Calculated properties

ScNaF4 in P2/c, no. 13 by r2SCAN → volume 13.5 Å³ per atom; vs lab value: ScNaF4 (P31): volume = 12.50 Å³/atom (293 K, diffraction)
Ba2ZnO2Te in P4/mmm by r2SCAN+rVV10 → volume 21.8 Å³ per atom
KIr4As2 in Cmmm by r2SCAN → volume 19.6 Å³ per atom
VTi2FeO7 in Cc, no. 9 by r2SCAN+U → volume 10.9 Å³ per atom
monticellite (CaMgSiO4) in Pnma by HSE06 → volume 12.2 Å³ per atom; vs lab value: volume = 12.20 Å³/atom (diffraction)
RhNb3 in Pm-3n, no. 223 by PBE → volume 17.2 Å³ per atom; vs lab value: volume = 16.73 Å³/atom (diffraction)
K2B2S3O13 in P1, no. 1 by r2SCAN → volume 15.6 Å³ per atom
AlLuO3 in C2/c, no. 15 by PBE → volume 12.6 Å³ per atom